Formula & Symmetry & Case & Functional & Remark & Result & experiment \\
\hline
Mo2SSe2Te & Pm & +2% biaxial strain parallel to (001) & HSE06+D3 & - & unit-cell edge length a 5.788 Å; b lattice parameter 3.350 Å; lattice parameter c 6.816 Å; D_calc 6.626 g/cm^3; mean nearest-neighbour distance 2.492 Å; shortest Se nearest-neighbour distance 2.518 Å & - \\
scheelite-type VYO4 & I41/a & -2% uniaxial strain parallel to [001] & DFT (r2SCAN) & - & unit-cell edge length a 5.056 Å; lattice parameter c 10.98 Å; D_calc 4.824 g/cm^3; mean nearest-neighbour distance 1.827 Å; shortest V nearest-neighbour distance 1.722 Å; largest V–ligand distance in the first coordination shell 1.722 Å & unstrained VYO4 (I41/a): a = 5.032, c = 11.233 Å (powder, synchrotron X-ray diffraction); unstrained VYO4 (I41/amd): density 4.22 g/cm³ (298 K) \\
Al5Rh4Ir & P4/m & - & DFT (r2SCAN) & - & unit-cell edge length a 6.664 Å; lattice parameter c 2.982 Å; D_calc 9.263 g/cm^3; mean nearest-neighbour distance 2.578 Å & - \\
YPtAuAg & I-4m2 & +1% uniaxial strain along [001] & DFT (r2SCAN) & - & unit-cell edge length a 4.201 Å; lattice parameter c 8.501 Å; D_calc 13.03 g/cm^3; mean nearest-neighbour distance 2.971 Å; shortest Ag nearest-neighbour distance 2.971 Å; largest Ag–ligand distance in the first coordination shell 2.988 Å & - \\
AgSrSCl & P4/nmm & - & DFT (r2SCAN) & - & unit-cell edge length a 4.441 Å; lattice parameter c 9.356 Å; D_calc 4.734 g/cm^3; mean nearest-neighbour distance 2.797 Å; shortest S nearest-neighbour distance 2.701 Å; largest S–ligand distance in the first coordination shell 2.701 Å & - \\
Li2RbF3 & Immm & - & DFT (r2SCAN) & - & unit-cell edge length a 3.856 Å; b lattice parameter 3.859 Å; lattice parameter c 9.775 Å; D_calc 3.570 g/cm^3; mean nearest-neighbour distance 2.064 Å & - \\
In2ScY2 & Immm & - & DFT (r2SCAN) & - & unit-cell edge length a 4.606 Å; b lattice parameter 6.544 Å; lattice parameter c 9.161 Å; D_calc 5.441 g/cm^3; mean nearest-neighbour distance 3.052 Å & - \\
Zn2Zr7HfMg2 & I4mm & +1% uniaxial strain parallel to [001] & DFT (r2SCAN) & - & unit-cell edge length a 4.534 Å; lattice parameter c 25.44 Å; D_calc 6.327 g/cm^3; mean nearest-neighbour distance 3.023 Å; shortest Hf nearest-neighbour distance 2.893 Å; largest Hf–ligand distance in the first coordination shell 3.206 Å & - \\
C15 Co2Yb & - & - & DFT-PBEsol & doubtful & unit-cell edge length a 7.004 Å; mean nearest-neighbour distance 2.619 Å; shortest Yb nearest-neighbour distance 2.904 Å; largest Yb–ligand distance in the first coordination shell 3.033 Å & a = 7.114 Å (polycrystal, powder X-ray diffraction) \\
SnGe2C & R3m & at 4 GPa & DFT (r2SCAN) & - & unit-cell edge length a 3.730 Å; lattice parameter c 18.53 Å; D_calc 6.158 g/cm^3; mean nearest-neighbour distance 2.141 Å; shortest Sn nearest-neighbour distance 2.256 Å; largest Sn–ligand distance in the first coordination shell 2.256 Å & - \\
K4ZnSb2 & R-3m & +1% biaxial strain in the (10-10) plane & DFT (r2SCAN) & - & unit-cell edge length a 5.993 Å; lattice parameter c 29.11 Å; D_calc 2.541 g/cm^3; mean nearest-neighbour distance 3.123 Å; shortest Zn nearest-neighbour distance 2.479 Å; largest Zn–ligand distance in the first coordination shell 2.479 Å & - \\
RbK2TeH & P4/mmm & - & DFT (r2SCAN) & - & unit-cell edge length a 5.407 Å; lattice parameter c 5.503 Å; D_calc 3.017 g/cm^3; mean nearest-neighbour distance 2.937 Å; average distance between Rb and its 2 nearest neighbours 2.751 Å & - \\
Te2Se & R3m & - & r2SCAN+D3(BJ) & - & unit-cell edge length a 4.063 Å; lattice parameter c 19.40 Å; D_calc 6.001 g/cm^3; mean nearest-neighbour distance 2.895 Å; shortest interatomic distance involving Te 2.841 Å & - \\
ReRbCl6 & R-3 & - & DFT (r2SCAN) & - & unit-cell edge length a 9.349 Å; lattice parameter c 8.587 Å; D_calc 3.713 g/cm^3; mean nearest-neighbour distance 2.467 Å; shortest Rb nearest-neighbour distance 3.500 Å; largest Rb–ligand distance in the first coordination shell 3.633 Å & - \\
GeSb2Te4 & R3m & +3% uniaxial strain parallel to [11-20] & rVV10 & - & unit-cell edge length a 4.326 Å; lattice parameter c 42.83 Å; D_calc 5.824 g/cm^3; mean nearest-neighbour distance 3.016 Å; shortest Te nearest-neighbour distance 2.863 Å; largest Te–ligand distance in the first coordination shell 3.377 Å & unstrained GeSb2Te4 (stable, layered, R-3m): density 6.467 g/cm³ (calculated from lattice parameters) \\
Ag2SnGeBr6 & R3 & - & hybrid DFT (HSE06) & - & unit-cell edge length a 7.491 Å; lattice parameter c 20.81 Å; D_calc 4.367 g/cm^3; mean nearest-neighbour distance 2.671 Å; shortest Br nearest-neighbour distance 2.545 Å; largest Br–ligand distance in the first coordination shell 3.495 Å & - \\
BaCO3 & R3m & +0.5% biaxial strain parallel to (0001) & hybrid DFT (HSE06) & - & unit-cell edge length a 5.362 Å; lattice parameter c 9.223 Å; D_calc 4.280 g/cm^3; mean nearest-neighbour distance 1.577 Å; shortest Ba nearest-neighbour distance 2.735 Å; largest Ba–ligand distance in the first coordination shell 2.882 Å & unstrained BaCO3 (witherite, Pnma): density 4.29 g/cm³ \\
AuAgRh2Hf8 & I4/mmm & -1% biaxial strain parallel to (110) & DFT (r2SCAN) & - & unit-cell edge length a 4.573 Å; lattice parameter c 22.17 Å; D_calc 13.88 g/cm^3; mean nearest-neighbour distance 2.889 Å; shortest Ag nearest-neighbour distance 2.967 Å; largest Ag–ligand distance in the first coordination shell 3.265 Å & - \\
SnCdK2S4 & I-4 & P = 2 GPa & DFT (r2SCAN) & - & unit-cell edge length a 7.263 Å; lattice parameter c 8.091 Å; D_calc 3.405 g/cm^3; mean nearest-neighbour distance 2.593 Å; shortest Cd nearest-neighbour distance 2.513 Å; largest Cd–ligand distance in the first coordination shell 2.513 Å & SnCdK2S4 (monoclinic) at ambient pressure: density 3.209 g/cm³ (calculated from lattice parameters, X-ray) \\
InV2HfC & P4/mmm & - & DFT (r2SCAN) & - & unit-cell edge length a 4.066 Å; lattice parameter c 4.510 Å; D_calc 9.069 g/cm^3; mean nearest-neighbour distance 2.246 Å; average distance between V and its 2 nearest neighbours 2.033 Å & - \\
RuRhPtAl3 & Amm2 & +1.5% biaxial strain in the (001) plane & DFT (r2SCAN) & - & unit-cell edge length a 3.131 Å; b lattice parameter 4.241 Å; lattice parameter c 12.41 Å; D_calc 9.674 g/cm^3; mean nearest-neighbour distance 2.579 Å; shortest Rh nearest-neighbour distance 2.574 Å & - \\
alpha-SnS & - & +1% biaxial strain parallel to (100) & DFT (r2SCAN) & - & unit-cell edge length a 11.26 Å; b lattice parameter 3.994 Å; lattice parameter c 4.595 Å; D_calc 4.847 g/cm^3; mean nearest-neighbour distance 2.638 Å; shortest Sn nearest-neighbour distance 2.638 Å & SnS (Pnma): a = 11.19, b = 3.98, c = 4.33 Å (295 K, synchrotron powder XRD, on the paper's own axes); unstrained SnS (Pnma): density 5.08 g/cm³ (288 to 298 K) \\
InSc2N3 & I4/mmm & +1.5% biaxial strain parallel to (001) & DFT (r2SCAN) & - & unit-cell edge length a 3.271 Å; lattice parameter c 13.60 Å; D_calc 5.631 g/cm^3; mean nearest-neighbour distance 2.231 Å; shortest Sc nearest-neighbour distance 2.199 Å; largest Sc–ligand distance in the first coordination shell 2.313 Å & - \\
Zn6SeTe5 & R3 & - & DFT (r2SCAN) & - & unit-cell edge length a 7.378 Å; lattice parameter c 21.04 Å; D_calc 5.570 g/cm^3; mean nearest-neighbour distance 2.569 Å & - \\
In2RhY & Cmcm & +0.8% biaxial strain parallel to (100) & DFT (r2SCAN) & - & unit-cell edge length a 4.339 Å; b lattice parameter 10.26 Å; lattice parameter c 7.827 Å; D_calc 8.037 g/cm^3; mean nearest-neighbour distance 2.795 Å; shortest Y nearest-neighbour distance 2.915 Å & - \\
GeSi5 & Imm2 & +3% uniaxial strain parallel to [001] & DFT-PBEsol & - & unit-cell edge length a 3.837 Å; b lattice parameter 11.50 Å; lattice parameter c 5.627 Å; D_calc 2.849 g/cm^3; mean nearest-neighbour distance 2.368 Å; shortest Ge nearest-neighbour distance 2.401 Å & - \\
Zn4Mg4S5Se3 & R3m & - & DFT (r2SCAN) & - & unit-cell edge length a 3.973 Å; lattice parameter c 78.38 Å; D_calc 3.515 g/cm^3; mean nearest-neighbour distance 2.402 Å & - \\
V7Cr & I4/mmm & +1.5% biaxial strain in the (001) plane & DFT (r2SCAN) & - & unit-cell edge length a 4.244 Å; lattice parameter c 11.69 Å; D_calc 6.445 g/cm^3; mean nearest-neighbour distance 2.566 Å; shortest Cr nearest-neighbour distance 2.559 Å; largest Cr–ligand distance in the first coordination shell 2.559 Å & - \\
TiS2 & Cm & - & rVV10 & - & unit-cell edge length a 5.841 Å; b lattice parameter 3.372 Å; lattice parameter c 6.271 Å; D_calc 3.163 g/cm^3; mean nearest-neighbour distance 2.460 Å; average distance between S and its 3 nearest neighbours 2.464 Å & TiS2 (P-3m1): density 3.28 g/cm³ \\
ThO2 & Fm-3m & P = 3 GPa & DFT (r2SCAN) & - & unit-cell edge length a 5.575 Å; D_calc 10.12 g/cm^3; mean nearest-neighbour distance 2.414 Å; shortest Th nearest-neighbour distance 2.414 Å; largest Th–ligand distance in the first coordination shell 2.414 Å; volume strain εV -1.438 % & ThO2 (Fm-3m) at ambient pressure: density 9.87 g/cm³ (288 K); ThO2 (thorianite, Fm-3m) at ambient pressure: a = 5.62 Å \\
Cu3La4Ge & Pmm2 & +1.6% biaxial strain parallel to (001) & DFT-PBEsol & - & unit-cell edge length a 4.215 Å; b lattice parameter 4.360 Å; lattice parameter c 10.54 Å; D_calc 7.017 g/cm^3; mean nearest-neighbour distance 2.784 Å; shortest La nearest-neighbour distance 2.982 Å & - \\
AlIn2ScN4 & R-3m & +3.6% biaxial strain parallel to (0001) & DFT-PBEsol & - & unit-cell edge length a 3.277 Å; lattice parameter c 30.33 Å; D_calc 6.317 g/cm^3; mean nearest-neighbour distance 2.245 Å; shortest Sc nearest-neighbour distance 2.252 Å; largest Sc–ligand distance in the first coordination shell 2.252 Å & - \\